Calculated properties

rev-vdW-DF2 run on ordered MoS1.5Se0.5 [P2_1/m, #11], biaxially strained by -1.2% in the (001) plane finished: V/N = 18 Å3/atom
PET-OMAD-S (machine-learned potential) run on α-gallium oxide [R-3c, #167], uniaxial [0001] strain of +2% finished: E_strain = 3.275 meV atom⁻¹, uniaxial stress σ (positive in tension) = 5.361 GPa
PBE run on CoPt [Pm-3m, #221] finished: density of states N(E) averaged over approximately E_F ± 0.2 eV = 1.627 states/eV per atom, mean Fermi velocity ⟨v_F⟩ = 2.530 10⁵ m/s, near-E_F spin polarization = -86.47 %, largest single-site spin moment (m_max) = 1.964 μ_B [measured: CoPt (P4/mmm): ordered moment 1.7 μB (for Co, on a powder)]
PBE run on Li3AuI4 [I4/mmm, #139] finished: V/N = 28 Å3/atom
PET-OMat-S (machine-learned potential) run on Nb2Zr3Al [R32, #155] (remark: without LO-TO splitting) finished: ω_max(Γ) = 295 1/cm
PET-MAD-S 1.6 (machine-learned potential) run on ordered Sc0.25Ga0.25Al0.5N [Pm, #6] finished: E_form = -1.4 eV atom⁻¹
PW91 run on CaFe2P2 [I4/mmm, #139] finished: density of states N(E) averaged over approximately E_F ± 0.2 eV = 0.405 states/eV per atom
LDA run on In2PAs [I-42d], +1.5% uniaxial strain along [001], other dimensions held finished: E_strain = 1.611 meV atom⁻¹, uniaxial stress σ (positive in tension) = 1.312 GPa
PBEsol run on Al2Pt [I4/mcm] finished: V/N = 16 Å3/atom [measured: Al2Pt (Fm-3m): volume 17.20 Å³/atom (diffraction)]
r2SCAN run on HfNbN2 [P-6m2] finished: density of states N(E) averaged over approximately E_F ± 0.2 eV = 0.334 states/eV per atom, mean Fermi velocity ⟨v_F⟩ = 4.706 10⁵ m/s
PBE run on corundum vanadium sesquioxide, uniaxial [0001] strain of +2.4% finished: net magnetic moment μ = 0.4 μB per atom
LAK run on ordered Ga1.5Al0.5BN3 [Cm, #8] finished: theoretical minimum direct energy gap = 3.427 eV